When half-Heusler TiPtSn is calculated with PBE, the volume is 20 Å³ per atom. Experiment gives it a volume of 19.48 Å³/atom (diffraction). When tetragonal lanthanum cobalt germanide (LaCoGe3) [I4mm, tetragonal] is calculated with revTPSS, the volume is 18 Å³ per atom. Measurements on it find a volume of 18.67 Å³/atom (diffraction).